crystal	space group	system	theory	result	expt.
KNb2O6Sc	P4/mmm, no. 123	-	DFT-r2SCAN	density of states N(E) averaged over approximately E_F ± 0.2 eV 0.487 states/eV per atom	-
Ni2PdPtSi4	Pm, no. 6	-1% (001) biaxial strain	DFT-PBEsol	density of states N(E) averaged over approximately E_F ± 0.2 eV 0.312 states/eV per atom	-
Ge	-	-	DFT (LDA)	density of states N(E) averaged over approximately E_F ± 0.2 eV 0.016 states/eV per atom; Voigt–Reuss–Hill shear modulus 50.25 GPa; Hill-averaged Young's modulus 122.7 GPa; C11 122.4 GPa; C12 48.45 GPa; C44 61.71 GPa	shear modulus 54.8 GPa, Young's modulus 131.6 GPa (isotropic aggregate from single-crystal elastic data), C11 128.5 GPa, C12 47.9 GPa (diamond, single crystal), C44 67.1 GPa (at room temperature, by ultrasonic waves, on a single crystal)
Cd2SnSe2Te	I4/mmm	-	DFT (LDA)	density of states N(E) averaged over approximately E_F ± 0.2 eV 0.237 states/eV per atom	-